DFT results

We ran MACE-MPA-0 (machine-learned potential) on calcium bismuthide (space group R-3c, #167) and found that its volume is 38.5 Å³/atom.
We ran HSE06 on Al1 Au1 Cu1 In1 Te4 (space group I-4, #82) (+1.6% biaxial strain in the (110) plane) and found that its strain normal to the (110) plane is -1.162 %.
Experiment gives unstrained ZrB12 (Fm-3m) a band gap of 0 eV (a metal, no gap). We ran LDA on zirconium dodecaboride (space group Fm-3m, #225) (+2.4% biaxial strain in the (111) plane, other dimensions held) and found that its theoretical band gap is 0.00 eV.
When As1 Cs1 Na2 (space group Fm-3m, #225) is calculated with LDA (remark: without LO-TO splitting), the highest zone-center phonon is 147 cm-1.
Experiment gives Fe1 Ni3 (Cu3Au type, Pm-3m) a saturation moment per atom of 1.2 μB (ordered, approximate). When Fe1 Ni3 (space group P63/mmc, #194) is calculated with PBEsol, the magnetic moment is 1.15 μB/atom.
We ran CAM-B3LYP on C8H6S2 (space group P21/c, #14) (+3.6% shear strain between [001] and [010]) and found that its theoretical band gap is 6.17 eV.
We ran r2SCAN+SOC on Cu2 Ta1 W3 (space group Cmmm, #65) (+3% uniaxial strain along [010], other dimensions held) and found that its density of states within about 0.2 eV of the Fermi level is 0.701 states/eV per atom.
When Pb1 Te4 Zn3 (space group Pm-3m, #221) is calculated with PBEsol, the density of states within about 0.2 eV of the Fermi level is 0.262 states/eV per atom, the shear modulus (Hill average) is 26.50 GPa, the Young's modulus (Hill average) is 68.77 GPa, the elastic constant C11 is 99.28 GPa, the elastic constant C12 is 35.28 GPa and the elastic constant C44 is 23.36 GPa.
When Al5 Ir1 (space group P4/mmm, #123) is calculated with r2SCAN, the density of states within about 0.2 eV of the Fermi level is 0.289 states/eV per atom.
When Au1 In2 Ti3 (space group P4/mmm, #123) (+3% biaxial strain in the (001) plane) is calculated with HSE06, the density of states within about 0.2 eV of the Fermi level is 0.554 states/eV per atom.
When C1 In1 Y2 (space group P63/mmc, #194) is calculated with HSE06, the volume is 23.0 Å³/atom.
When Fe1 Ge2 Sc1 Ta1 (space group C2/m, #12) (on the lattice of ScZrFeGe2) is calculated with GAM, the density of states within about 0.2 eV of the Fermi level is 0.629 states/eV per atom.
We ran PBEsol on MgTaPtAu (space group P4/nmm) and found that its volume is 16.5 Å³/atom.
When Cd2 Ga2 O5 (space group R3m, #160) is calculated with HSE06, the formation energy is -1.42 eV/atom.
When C2H8N6NiS2 (space group P21/c) (at 2 GPa) is calculated with MGGAC (remark: doubtful: the result may have an error that comes from the set-up or the analysis), the electron effective mass is 3.31 m_e.
When Al1 N4 P1 Zn2 (space group I-4, #82) is calculated with v2-sregTM, the hole mass (harmonic mean over directions) is 1.176 m_e.
When F6 Mg1 V1 (space group Fm-3m, #225) is calculated with r2SCAN+SOC, the magnetic moment is 0.12 μB/atom.
When Cd4SeSPo2 (space group Aem2) is calculated with PBEsol, the shear modulus (Hill average) is 13.12 GPa, the Young's modulus (Hill average) is 35.86 GPa, the highest zone-centre vibration of the computed cell is 259.6 cm⁻¹, the energy relative to the I-4 order is 0.791 meV/atom, the Poisson's ratio (Hill average) is 0.367 and the longitudinal speed of sound in a polycrystal is 3.099 km/s.
We ran PBEsol on As3 Ga1 In2 (space group C2/m, #12) (at 4 GPa) and found that its longest distance from In to its first shell of neighbours is 3.191 Å and its change in volume is -6.672 %.
When KLiTlBi (space group R3m) is calculated with HSE06, the volume is 34.2 Å³/atom.
We ran r2SCAN+D3(BJ) on SnSeTe (space group P1) and found that its formation energy is -0.23 eV/atom.
When Al2SSe2 (space group Immm) is calculated with PET-OMat-S (machine-learned potential), the lowest optical phonon at the zone centre (negative if imaginary) is 75.30 cm⁻¹.
We ran r2SCAN on Co5 Pt2 (space group C2/m, #12) (remark: doubtful: it includes the strain energy of another functional's geometry) and found that its formation energy is -0.08 eV/atom.
When Sr2TeSe2 (space group I4/mmm) (at 3 GPa) is calculated with vdW-DF-cx, the electron effective mass is 0.27 m_e.